Cd2HgS2Se (Cmc21), Al substituting for Hg, 1 in 6 / r²SCAN / substitution energy E_sub -1.2 eV
magnesium gold gallium selenide Mg2AuGaSe4 (I-42m), neutral Ga vacancy, 32-atom cell, from the pure elements / PBEsol / E_form 3.6 eV
intermetallic Au2SnBi(100) slab (Pmmn), 8.8 Å film / BLYP / work function φ 4.0 eV
ZrNb3C2N2 (P4/mmm) / PET-OMat-S (machine-learned potential) / volume per atom 12 A^3/atom
Cs2Al2As2O9 (P-1), Sb-on-As substitution, 1 in 4 / r²SCAN+rVV10 / theoretical width of the largest electronic gap close to EF 4.053 eV / theoretical E_LUMO − E_HOMO 4.053 eV
A15 niobium-tin (Pm-3n) / WC / DOS near EF (about ±0.4 eV) 1.184 states/eV per atom
intermetallic MnFe3(100) slab (I4/mmm), 6.9 Å film / PBEsol (remark: doubtful) / DOS near EF (about ±0.2 eV) 1.425 states/eV per atom / spin polarization near EF -11.76 % / max. atomic spin moment ms 3.122 μB
mercury zinc telluride Hg3ZnTe4 (R3m), Ga-on-Hg substitution (site 3 of 3), 1 in 12 / r²SCAN / theoretical E_LUMO − E_HOMO 0.000 eV
Ba2GeBi5 (I4mm), neutral Bi vacancy (12-fold site), 32-atom cell / r²SCAN / DOS near EF (about ±0.4 eV) 0.464 states/eV per atom
calcium gallium silicide Ca3Ga4Si2, film, in (110) orientation,, about 8 Å thick (on the ordered crystal's own axes), with Sr for the outermost Ca / HSE06 / theoretical bandgap energy 0.0 eV
intermetallic HfV2Ga4(101) slab (I4/mmm), 8.0 Å film / HSE06 / DOS near EF (about ±0.2 eV) 0.491 states/eV per atom
Cd4S3Te(010) slab (Cm), 6.4 Å film / r²SCAN+rVV10 / surface formation energy 0.5 J/m²
Li2CdSiTe2Se2 (C2) / PBEsol / bulk modulus K 33 GPa
strontium calcium telluride SrCa2Te3 (Immm), (010) face, 16.1 Å film / HSE06 / ionization potential (IP) 5.0 eV
gallium aluminum nitride GaAl3N4 (Cc), B-on-Ga substitution, 1 in 4 / DD-RSH-CAM / theoretical width of the largest electronic gap close to EF 5.393 eV / theoretical E_LUMO − E_HOMO 5.393 eV; vs experiment: Al0.75Ga0.25N (alloy, wurtzite, P63mc): band gap = 5.25 eV (film, 300 K, deep-UV photoluminescence)
TlFeBr3 (Pnma), (001) surface, 22.6 Å film / r²SCAN+rVV10 (remark: doubtful: it includes the strain energy of another functional's geometry) / surface formation energy 0.2 J/m²
Fe5Co (P-3m1), Zn substituting for Co, 25% Zn / r²SCAN (remark: doubtful: the cells may be in different spin or electronic states, so their differences needn't come from the stated change) / ⟨d⟩ from the doped site to its 12 NNs 2.588 Å
lead diselenide(110) slab (Pa-3), 10.1 Å film / HSE06 / ionization potential (IP) 4.7 eV
intermetallic Ag2CuAl2 (Imm2), neutral Al-on-Cu antisite, 35-atom cell, from the pure elements / PET-OMAD-S (machine-learned potential) / E_form 0.0 eV
hafnium palladium hydride Hf2PdH2 (I4/mmm), (101) face, 9.2 Å film / r²SCAN+SOC / DOS near EF (about ±0.2 eV) 0.596 states/eV per atom
CsRbInBiI6 (F-43m) / PBEsol / ΔHf -1.1 eV atom⁻¹
Ca3Y3P3TeS2 (Cm) / PBEsol (remark: doubtful) / average electron effective mass 0.29 m_e
Hg4Se3S (Pm) / rev-vdW-DF2 / volume per atom 27 A^3/atom
intermetallic Ti2TaMo3(110) slab (P4mm), 4.4 Å film / PBEsol / surface formation energy 2.6 J/m²